- B27 titanium monosilicide, biaxial ε∥ = +0.5%, (001) plane: GGA-PBEsol lowest zone-center optical phonon frequency (negative if imaginary) 171.2 1/cm
- β-gallium oxide [C2/m, #12], biaxial ε∥ = -1.5%, (001) plane: GFN1-xTB (tight binding) atomic volume 10.9 Å³/atom [experimental value: unstrained Ga2O3 (C2/m): volume 10.44 Å³/atom (273 K, diffraction)]
- Rb4SSe [P4/mmm]: r²SCAN ΔEf -1.25 eV per atom
- sodium calcium magnesium arsenide (Na2CaMgAs2) [P-4m2, #115]: BLYP (remark: without LO-TO splitting) highest phonon wavenumber at q = 0 (without LO–TO splitting) 250 1/cm
- CdZn7Se2Te6 [Pmm2], -0.8% biaxial strain in the (010) plane: HSEsol calculated smallest direct gap 1.769 eV
- barium silver silicide (BaAg2Si2) [I4/mmm, #139], biaxial ε∥ = +1%, (110) plane: r2SCAN+SOC D(E) averaged from about 0.2 eV below to about 0.2 eV above EF 0.350 states/eV per atom, E_strain 1.789 meV/atom, average in-plane normal stress (+ tensile, − compressive) 1.282 GPa
- MoAs2 (molybdenum diarsenide) [C2/m, #12], sheared by +2.25% between the [001] and [010] axes: HISS calculated VBM–CBM gap 0.00 eV [experimental value: unstrained MoAs2 (C2/m): band gap 0 eV (a metal, no gap)]
- Zr3Si4C7 [R3m, #160]: r²SCAN (remark: doubtful) one-third of the trace of the high-frequency dielectric tensor 12.15, long-wavelength refractive index n∞ averaged over polarisation directions 3.486
- Al2Se3 (aluminum selenide) [Cc, #9]: PBE0 atomic volume 25.4 Å³/atom [experimental value: volume 24.63 Å³/atom (diffraction)]
- Pt10PdAu intermetallic [C2/m, #12]: PET-OMat-S (machine-learned potential) G_VRH 41.33 GPa, Hill-averaged Young's modulus 117.0 GPa, highest zone-center phonon frequency of the computed cell 191.4 1/cm, mixing enthalpy with respect to Cmmm Pt5Pd and Cmmm Pt5Au 3.715 meV/atom, Poisson's ratio (Voigt–Reuss–Hill average) 0.415, polycrystalline longitudinal sound velocity 3.796 km s⁻¹
- lithium indium aluminum sulfide (Li2InAlS4) [I-42m, #121]: HSE highest zone-center phonon frequency of the computed cell 462.9 1/cm
- Ti4Zn intermetallic [I4/mmm, #139], biaxial ε∥ = +1.2%, (100) plane: HSEsol atomic volume 16.5 Å³/atom
- MgZrO3 [Imma]: HSE atomic volume 11.8 Å³/atom
- Mg2La2Cu2Si3Ge [C2, #5], in the Mg2La2Ag2Si3Ge lattice: vdW-DF2 D(E) averaged from about 0.2 eV below to about 0.2 eV above EF 0.519 states/eV per atom
- InAl4SbAs4 [Imm2, #44]: GGA-PBEsol atomic volume 25.0 Å³/atom
- Mg2PbSiPAs3 [P1, #1]: PET-OMAD-S (machine-learned potential) (remark: without LO-TO splitting) highest phonon wavenumber at q = 0 (without LO–TO splitting) 436 1/cm
- Ta2O5 (tantalum pentoxide) [Cmmm, #65], sheared by +4.5% between the [001] and [100] axes: GGA-PBEsol (remark: doubtful) static relative permittivity 149.0 [experimental value: unstrained Ta2O5 (phase not stated): static permittivity 26]
- Na2AgAsO4 [I-4, #82]: MACE-MPA-0 (machine-learned potential) (remark: without LO-TO splitting) highest phonon wavenumber at q = 0 (without LO–TO splitting) 745 1/cm
- CaSeO4 [I-4]: MACE-MPA-0 (machine-learned potential) (remark: doubtful: it relaxed to a cell whose proportions differ from the given one's by over 8%) atomic volume 24.2 Å³/atom
- gallium aluminum indium nitride (Ga2AlIn2N5) [R3m, #160]: HSE calculated VBM–CBM gap 1.50 eV
- indium gallium antimonide (InGaSb2) [P2/m, #10], in the InAuSb2 lattice: r²SCAN avg. NN distance rNN 2.891 Å, mean distance d_avg of the 6 nearest atoms from the Ga site 2.902 Å
- CdGaSbTe [R3m, #160], biaxial ε∥ = +2.25%, (0001) plane: HSE atomic volume 33.0 Å³/atom
- Ca2Fe2OS2F2 [I4/mmm, #139]: optB88-vdW (remark: doubtful: it includes the strain energy of another functional's geometry) ΔEf -2.35 eV per atom
- PbCd2Se2S [Cm]: GGA-PBEsol (remark: doubtful: the cell and its end members may not have kept one structure) mixing enthalpy with respect to Imm2 PbCd2S3 and Imm2 PbCd2Se3 -0.352 meV/atom
- Hf3W2 intermetallic [R-3m, #166]: PET-OMAD-S (machine-learned potential) atomic volume 18.8 Å³/atom
- ScZn2 intermetallic [P6/mmm, #191], biaxial ε∥ = -1%, (0001) plane: HSE atomic volume 17.4 Å³/atom
- BaPtAu4 intermetallic [Cmmm, #65]: PET-OMat-S (machine-learned potential) bulk modulus B0 91 GPa
- strontium manganese tin oxide (Sr2MnSnO6) [I4/m, #87], biaxial ε∥ = +2.4%, (001) plane: LDA+U total magnetic moment per atom 0.30 μ_B/atom
- LaFeGa5 [P4/mmm]: GAM (remark: not the ground state; doubtful; without LO-TO splitting) highest phonon wavenumber at q = 0 (without LO–TO splitting) 255 1/cm
- CuSiAsTe [R3m, #160]: DFT-LDA lowest zone-center optical phonon frequency (negative if imaginary) 46.53 1/cm
- barium titanium copper nitride (Ba2TiCuN) [P4/mmm, #123]: vdW-DF-cx ΔEf -0.39 eV per atom
- calcium platinum germanide (CaPtGe) [Imm2, #44], P = 4.5 GPa: SevenNet-0 (machine-learned potential) (remark: without LO-TO splitting) highest phonon wavenumber at q = 0 (without LO–TO splitting) 212 1/cm